Calculated properties

Q: What does DFT (PBE) give for Ni2LaB2C (I4/mmm)?
A: The volume is 12 Å³/atom.

Task: estimate the RPBE result for ZrC (P63/mmc).
Answer: bulk modulus K 211 GPa
As measured, ZrC (NaCl type, Fm-3m) has a bulk modulus of 227.9 GPa.

Task: estimate the Stillinger-Weber (force field) result for HgZn2S3 (P3m1) (remark: without LO-TO splitting).
Answer: highest-frequency Γ mode without LO–TO splitting 458 cm-1

Q: What does r2SCAN meta-GGA give for WRuIrCo (Pmmm) (-0.75% uniaxial strain along [100])?
A: The calculated electronic band gap is 0.0 eV.

Q: What does DFT (PBE) give for an atomically thin sheet of Pt3SnS2Se6 (uniaxial strain ε_xx = +0.8%, x ∥ shortest lattice vector)?
A: The transverse in-plane strain ε_trans is -0.186 %.

Q: What does DFT-LDA give for RuIrSi2 (Pmn21) (remark: doubtful: it includes the strain energy of another functional's geometry)?
A: The enthalpy of formation is -0.7 eV per atom.

Q: What does DFT (PBE) give for SiGe (P-3m1) (remark: without LO-TO splitting)?
A: The highest-frequency Γ mode without LO–TO splitting is 469 cm-1.
In the lab, Si0.5Ge0.5 (diamond-type random alloy, Fd-3m) shows a highest zone-centre phonon of 490 cm⁻¹ (film, 300 K, Raman scattering).

Q: What does GFN1-xTB (tight binding) give for Sn2SiGe3 (P3m1)?
A: The bulk modulus K is 64 GPa.

Task: estimate the DFT (PBE) result for AlCo2W (Fm-3m) (collinear AFM, moments changing sign from one (111) plane to the next).
Answer: volume 13 Å³/atom

Task: estimate the revPBE result for RbOH (Cmcm).
Answer: frequency of the lowest Γ-point optical mode (negative values denote imaginary frequencies) 55.55 cm-1

Task: estimate the DFT (PBE) result for ZrHfSnSrO6 (R3m) (biaxially strained by -1.5% in the (0001) plane).
Answer: calculated electronic band gap 3.2 eV

Task: estimate the DFT (PBE) result for an atomically thin sheet of Pt2SeTe (remark: doubtful).
Answer: workfunction 4.5 eV

Q: What does r2SCAN meta-GGA give for an atomically thin sheet of VSSe?
A: The conduction band minimum below the vacuum level is 5.4 eV.

Task: estimate the PBE+D3(BJ) result for Nb2NiS5 (Cmcm) (biaxially strained by -2.25% in the (010) plane).
Answer: distance from Nb to its farthest first-shell neighbor 2.717 Å and strain perpendicular to the (010) plane 1.662 %

Task: estimate the HSE06@PBE result for AlGaLi2O4 (C2221) (biaxially strained by +2% in the (001) plane).
Answer: calculated minimum direct band gap 5.388 eV

Task: estimate the WC result for NbTaLi2O6 (C2) (+1% strain applied along the [001] axis).
Answer: calculated minimum direct band gap 3.900 eV

Task: estimate the r2SCAN meta-GGA result for Au2La (P6/mmm) (remark: without LO-TO splitting).
Answer: highest-frequency Γ mode without LO–TO splitting 133 cm-1

Q: What does PBE0@PBE give for an atomically thin sheet of SiP (same cell size and shape as GeP)?
A: The calculated minimum direct band gap is 3.057 eV.

Q: What does GFN1-xTB (tight binding) give for gamma-Si3N4 (Fd-3m) (under 16 GPa)?
A: The reciprocal of the direction-averaged inverse hole effective mass is 0.911 m₀.

Task: estimate the PBE+D3(BJ) result for GeC (P63/mmc).
Answer: reciprocal of the direction-averaged inverse hole effective mass 0.543 m₀

Task: estimate the DFT (PBEsol) result for Ni2Co2SiGe3 (Pm) (-1% strain applied along the [010] axis).
Answer: volume 13 Å³/atom

Q: What does MEAM (force field) give for FeCo (P-6m2) (-1.5% (0001) biaxial strain, out-of-plane dimension fixed)?
A: The frequency of the lowest Γ-point optical mode (negative values denote imaginary frequencies) is 151.6 cm-1.

Q: What does Stillinger-Weber (force field) give for Hg2ZnS2Se (I-4m2)?
A: The frequency of the lowest Γ-point optical mode (negative values denote imaginary frequencies) is 51.06 cm-1.

Task: estimate the DFT (PBE) result for MoWSb2 (P-3m1).
Answer: maximum site-projected spin moment 0.314 μB

Q: What does DFT (PBEsol) give for InGaAsBi (Pmm2)?
A: The isotropic shear modulus μ (Hill approximation) is 20.20 GPa, the E_VRH is 53.09 GPa, the ν_VRH is 0.314, the longitudinal wave velocity of the polycrystalline aggregate is 3.379 km/s, the polycrystalline shear wave velocity is 1.760 km/s and the θ_D from elastic constants is 189.1 K.

Q: What does r2SCAN meta-GGA give for CuNaSe (P4/nmm) (+2.4% strain applied along the [110] axis)?
A: The volume is 19 Å³/atom.
Measurements on unstrained CuNaSe (P4/nmm) find a volume of 19.11 Å³/atom (diffraction).

Q: What does DFT (PBE) give for Sc2ZnSe4 (I-42m) (same cell size and shape as ZnIn2Se4)?
A: The conduction-band effective mass is 0.61 m₀.

Q: What does WC give for Ti2SiGe (Pmma) (+1% biaxial strain in the (010) plane)?
A: The density of electronic states g(E) within roughly 0.2 eV on either side of the Fermi level is 0.541 states/eV per atom.

Task: estimate the DFT (PBEsol) result for NbAg3S4 (P-43m).
Answer: reciprocal of the direction-averaged inverse hole effective mass 0.708 m₀, isotropic shear modulus μ (Hill approximation) 14.63 GPa, E_VRH 37.72 GPa, single-crystal elastic constant C11 66.46 GPa and single-crystal elastic constant C12 11.55 GPa

Q: What does DFT (PBE) give for beta-Ge3N4 (+2% strain applied along the [0001] axis)?
A: The lattice constant a is 8.090 Å, the c is 3.173 Å, the density is 5.057 g/cm3, the ⟨d_NN⟩ is 1.855 Å, the d_min(N–first shell) is 1.850 Å and the distance from N to its farthest first-shell neighbor is 1.870 Å.
Measurements on unstrained Ge3N4 (rhombohedral, R-3) find a density of 5.25 g/cm³ (pycnometry). Measurements on unstrained Ge3N4 (β, P63/m) find a = 8.028, c = 3.077 Å.

Q: What does PBE+D3(BJ) give for MoWSe4 (P-6m2)?
A: The volume is 20 Å³/atom.

Q: What does DFT (PBE) give for ZrSiO4 (P-3m1)?
A: The enthalpy of formation is -2.9 eV per atom.
Measurements on ZrSiO4 (phase not stated) find a formation enthalpy of -3.5125 eV/atom (298 K).